{"formula": "L21 Rh2MnPb", "expt.": "volume 15.41 Å³/atom (diffraction)", "xc": "r²SCAN", "V/N [A^3/atom]": 16.1}
{"formula": "Ti3V2Si3", "sg": "P6_3/mcm", "xc": "r²SCAN", "B_0 [GPa]": 161}